DFT results

- ordered Ga0.25Al0.75P (Cm): PBEsol lowest optical phonon at the zone centre (negative if imaginary) 90.75 cm⁻¹, mean electronic relative permittivity 8.867, long-wavelength refractive index (mean over directions) 2.978
- MnFePtNi (Pmmm): SCAN (remark: doubtful: it includes the strain energy of another functional's geometry) formation energy -0.39 eV per atom
- ordered InAs0.5Sb0.5 (P-4m2), at p = 3 GPa: HSE06 (remark: doubtful: the gap is so narrow that the bands may be crossed or inverted) calculated smallest direct gap 0.129 eV; vs observed: InAs0.5Sb0.5 (alloy, zinc blende, F-43m): band gap 0.11 eV (film, 5 K, magneto-infrared transmission)
- polar orthorhombic zirconium(IV) oxide, at p = 7.5 GPa: LDA (VWN) (remark: doubtful: it includes the strain energy of another functional's geometry) enthalpy relative to the P42/nmc structure 5.200 meV/atom
- HAsTe3 (R-3), at p = 1 GPa: PBE+D4 calculated band gap 0.00 eV
- NiPdGeSi (Pm), (100) plane strained biaxially by -1%: MACE-MPA-0 (machine-learned potential) volume 14.1 Å³ per atom
- α-aluminum(III) oxide (R-3c): r2SCAN (remark: doubtful: it includes the strain energy of another functional's geometry) formation energy -3.30 eV per atom; vs observed: formation enthalpy -1669.8 kJ/mol (α, 298 K)
- ordered HfGe0.5Si0.5O4 (I-4m2), [110]–[001] shear strain: +4.5%: HSE06@PBE calculated smallest direct gap 6.737 eV
- rhombohedral barium metatitanate: AM05 calculated smallest direct gap 2.779 eV; vs observed: BaTiO3 (tetragonal, P4mm): smallest direct gap 3.13 eV (single crystal, 298 K, from k^2 extrapolation, optical absorption edge)
- CoI2 (P-3m1), at 0.5 GPa: rev-vdW-DF2 magnetic moment 0.33 μB per atom
- Ge4Si3C (Cm), (001) plane strained biaxially by -1.2%: PET-MAD-S 1.6 (machine-learned potential) volume 18.4 Å³ per atom
- GaTe (R3m): rev-vdW-DF2 volume 30.7 Å³ per atom; vs observed: GaTe (C2/m): volume 29.94 Å³/atom (diffraction)
- GeScSb3Te7 (P3m1): PBEsol calculated smallest direct gap 0.401 eV
- Al3B5As8 (P3m1): PBE+D3(BJ) formation energy 0.22 eV per atom
- ordered Sn0.5Ge0.25Si0.25 (Pmm2): GFN1-xTB (tight binding) volume 27.6 Å³ per atom
- NdOBr (Cmme), +0.75% uniaxial strain along [100]: PBE0 calculated band gap 5.25 eV
- Na3CuBr4 (P-43m): PBE lowest optical phonon at the zone centre (negative if imaginary) 37.55 cm⁻¹, mean electronic relative permittivity 2.812
- PtBrCl (Cc): LDA hole mass (harmonic mean over directions) 0.975 m_e, shear modulus (Hill average) 11.97 GPa, Young's modulus (Hill average) 31.61 GPa, highest zone-centre vibration of the computed cell 316.6 cm⁻¹, Poisson's ratio (Hill average) 0.321
- NiLiSe2S2 (P2/m), on the lattice of NiCuSe2S2: PBEsol calculated band gap 0.00 eV
- wolframite nickel tungsten oxide, uniaxial strain ε = -1.5% along [001]: PET-OMat-S (machine-learned potential) volume 11.1 Å³ per atom; vs observed: unstrained NiWO4 (P2/c): volume 10.65 Å³/atom (diffraction)
- ordered Ba0.5Ca0.5Al3.5Ga0.5 (P2), (010) plane strained biaxially by +2%: PBE lattice constant a 6.452 Å, lattice constant b 6.247 Å, lattice constant c 6.558 Å, density 3.136 g/cm³, mean distance to the nearest neighbour 2.833 Å, longest distance from Ca to its first shell of neighbours 3.657 Å
- CdSeO4 (cadmium selenate) (Cmcm), lattice fixed to that of MgSeO4: PBE lowest optical phonon at the zone centre (negative if imaginary) -27.19 cm⁻¹
- germanium-IV, at p = 2 GPa: PBEsol lattice constant a 6.883 Å, density 5.917 g/cm³, mean distance to the nearest neighbour 2.448 Å, shortest distance from Ge to its first shell of neighbours 2.448 Å, longest distance from Ge to its first shell of neighbours 2.472 Å, change in volume -2.830 %; vs observed: Ge (BC8, Ia-3): a = 6.932 Å (298 K, metastable, recovered from high pressure, powder X-ray diffraction); Ge (δ, cubic, Ia-3): density 5846 kg/m³, or 5.846 g/cm³ (metastable, decompressed from high pressure)
- PbSi5C5Sn (P3m1): TPSS (remark: doubtful: it includes the strain energy of another functional's geometry) formation energy 0.14 eV per atom
- ordered Hg0.5Zn0.5Se (P3m1): optB88-vdW (remark: doubtful: it includes the strain energy of another functional's geometry) formation energy -0.39 eV per atom
- VTaCSi (R3m): SevenNet-l3i5 (machine-learned potential) formation energy -0.53 eV per atom
- FeCoPtNi (Pmmm), uniaxial strain ε = +0.8% along [001]: PBEsol lattice constant a 3.580 Å, lattice constant b 3.595 Å, lattice constant c 3.712 Å, density 12.81 g/cm³, mean distance to the nearest neighbour 2.537 Å, shortest distance from Co to its first shell of neighbours 2.537 Å
- Nb4N3 (I4/mmm), lattice fixed to that of W4N3: PBEsol density of states within about 0.2 eV of the Fermi level 0.371 states/eV per atom
- SnHgSeTe (Pm): PET-OMat-S (machine-learned potential) lowest optical phonon at the zone centre (negative if imaginary) -25.25 cm⁻¹
- NbAg (P4/nmm): r2SCAN volume 17.7 Å³ per atom
- ordered PbHf0.5Ti0.5O3 (Fm-3m): PBE+U volume 13.6 Å³ per atom
- TeGeO4 (Cmmm): SevenNet-0 (machine-learned potential) shear modulus (Hill average) 62.93 GPa, Young's modulus (Hill average) 168.0 GPa